Q: What does revPBE0 give for M-YTaO<sub>4</sub> (C2/c)?
A: The calculated widest gap near the Fermi level is 6.495 eV and the calculated gap between filled and empty levels is 6.495 eV.
As measured, it has a band gap of 5.0 eV (transmittance).

Q: What does WC give for Ru substituting for Fe in ZrFeZn4 (F-43m) (1 in 4)?
A: The calculated widest gap near the Fermi level is 0.283 eV and the calculated gap between filled and empty levels is 0.283 eV.

Q: What does r2SCAN+D4 give for ordered ZnSe<sub>0.5</sub>Te<sub>0.5</sub> (P3m1)?
A: The calculated widest gap near the Fermi level is 1.032 eV and the calculated gap between filled and empty levels is 1.032 eV.
As measured, ZnSe0.5Te0.5 (alloy, F-43m) has a band gap of 2.12 eV.

Task: estimate the HSE12 result for LiSc<sub>2</sub>BiO<sub>6</sub> (R3).
Answer: calculated widest gap near the Fermi level 4.174 eV and calculated gap between filled and empty levels 4.174 eV

Q: What does DD-RSH-CAM give for an Au<sub>Zn</sub> center in Mg<sub>2</sub>SnZnO<sub>4</sub> (Pmm2) (1/4 substitution) (remark: doubtful: the moment doesn't fit the electron count, so bands are partly filled on this k-mesh)?
A: The calculated widest gap near the Fermi level is 0.842 eV, the calculated gap between filled and empty levels is 0.000 eV, the net spin moment of the cell is 0.750 μB and the largest spin moment on one atom is 0.094 μB.

Q: What does HSE06 give for a S<sub>Se</sub> center (5-fold site) in SrLuCuSe<sub>3</sub> (Cmcm) (1/18 substitution)?
A: The calculated widest gap near the Fermi level is 1.994 eV and the calculated gap between filled and empty levels is 1.994 eV.

Task: estimate the MS-B86bl result for a S<sub>As</sub> center (site 4 of 4) in ordered AlP<sub>0.5</sub>As<sub>0.5</sub> (P1) (1/8 substitution).
Answer: calculated widest gap near the Fermi level 1.831 eV and calculated gap between filled and empty levels 0.000 eV

Task: estimate the HSE06 result for an As<sub>Li</sub> center in ferroelectric LiNbO<sub>3</sub> (R3c) (1/8 substitution) (remark: doubtful: the moment doesn't fit the electron count, so bands are partly filled on this k-mesh).
Answer: calculated widest gap near the Fermi level 3.068 eV, calculated gap between filled and empty levels 0.000 eV, net spin moment of the cell 0.750 μB and largest spin moment on one atom 0.167 μB
When undoped LiNbO3 (R3c) is measured, the band gap is 4.0 eV (approximate).